DFT results

| Compound | Symmetry | Case | measured | Functional | Remark | Result |
|---|---|---|---|---|---|---|
| BaPt2As | I-42d | -2% strain applied along the [110] axis | - | LDA | doubtful | density of states within about 0.2 eV of the Fermi level 0.274 states/eV per atom |
| CaLaAuCu | P3m1 | - | - | HSE06 | - | density of states within about 0.2 eV of the Fermi level 0.698 states/eV per atom; mean Fermi velocity 3.803 10⁵ m/s |
| Hf3NbCN3 | P3m1 | on the lattice of Hf3ZrCN3 | - | PBEsol | - | density of states within about 0.2 eV of the Fermi level 0.225 states/eV per atom |
| FeGa2Si | P6_3/mmc | - | - | LDA | - | density of states within about 0.2 eV of the Fermi level 0.396 states/eV per atom |
| NbRu | P4/nmm | - | - | LDA | - | density of states within about 0.2 eV of the Fermi level 1.020 states/eV per atom; mean Fermi velocity 2.953 10⁵ m/s |
| HfZr3N2 | Amm2 | - | - | LDA | - | density of states within about 0.2 eV of the Fermi level 0.505 states/eV per atom |
| Ba2CuPtGe6 | Amm2 | - | - | OFR2 | - | density of states within about 0.2 eV of the Fermi level 0.326 states/eV per atom |
| Au6Pd | P4/mmm | - | - | LDA | - | density of states within about 0.2 eV of the Fermi level 0.310 states/eV per atom |
| W2S | P4/nmm | - | - | optB88-vdW | - | density of states within about 0.2 eV of the Fermi level 0.584 states/eV per atom |
| V2Cu3Ir3 | P-6m2 | fixed V2Ru3Ir3 cell | - | LDA | - | density of states within about 0.2 eV of the Fermi level 0.741 states/eV per atom |
| TiSe2 | P6_3mc | +1.6% (0001) biaxial strain, out-of-plane dimension fixed | - | r2SCAN+D3(BJ) | - | density of states within about 0.2 eV of the Fermi level 0.247 states/eV per atom; energy relative to the unstrained cell 5.215 meV/atom; mean in-plane stress, positive in tension 2.220 GPa |
| Sc4CN | P2/m | - | - | LDA | - | density of states within about 0.2 eV of the Fermi level 0.958 states/eV per atom |
| cubic BaFeO3 | Pm-3m | at 3 GPa | - | WC | - | density of states within about 0.2 eV of the Fermi level 0.218 states/eV per atom; spin polarisation near the Fermi level -18.98 %; largest spin moment on one atom 2.881 μB |
| NbMoCo2 | Cmmm | - | - | LAK | - | density of states within about 0.2 eV of the Fermi level 0.919 states/eV per atom; mean Fermi velocity 4.201 10⁵ m/s |
| Mn2B | I4/mcm | under an applied pressure of 8 GPa | - | LAK | - | density of states within about 0.2 eV of the Fermi level 0.741 states/eV per atom |
| SrRu2GeAs | I4mm | biaxially strained by +1% in the (001) plane | - | HISS | - | density of states within about 0.2 eV of the Fermi level 0.332 states/eV per atom; energy relative to the unstrained cell 3.280 meV/atom; mean in-plane stress, positive in tension 2.769 GPa |
| LaAuGa6 | P4/mmm | under an applied pressure of 5 GPa | - | HSE06 | - | density of states within about 0.2 eV of the Fermi level 0.182 states/eV per atom |
| YScIn2N4 | Cmmm | - | - | rVV10 | - | density of states within about 0.2 eV of the Fermi level 0.032 states/eV per atom |
| AgCuAl2 | I4/mmm | - | - | LDA | - | density of states within about 0.2 eV of the Fermi level 0.378 states/eV per atom; mean Fermi velocity 9.074 10⁵ m/s |
| Rh8PdPt | P4/m | - | - | MS-PBEl | - | density of states within about 0.2 eV of the Fermi level 1.386 states/eV per atom |
| V2CP MAX phase | - | - | - | r2SCAN-L | - | density of states within about 0.2 eV of the Fermi level 0.449 states/eV per atom |
| MoIrZn | P4mm | - | - | r²SCAN | - | density of states within about 0.2 eV of the Fermi level 0.380 states/eV per atom; Drude plasma energy (mean over directions) 5.170 eV; Drude plasma energy (in the basal plane) 5.879 eV; Drude plasma energy (along c) 3.327 eV; resistivity times mean free path, ρλ (mean over directions) 12.49 10⁻¹⁶ Ω m²; resistivity times mean free path, ρλ (in the basal plane) 9.517 10⁻¹⁶ Ω m² |
| Ta2B | R3m | on the lattice of Zr2B | - | rev-vdW-DF2 | - | density of states within about 0.2 eV of the Fermi level 0.901 states/eV per atom |
| CuMnAs | P4/nmm | biaxially strained by -2% in the (001) plane | CuMnAs (tetragonal Cu2Sb type, P4/nmm): ordered moment 3.6 μB (film, for Mn, 300 K, neutron diffraction) | BLYP | not the ground state | density of states within about 0.2 eV of the Fermi level 0.662 states/eV per atom; spin polarisation near the Fermi level -14.85 %; largest spin moment on one atom 2.475 μB |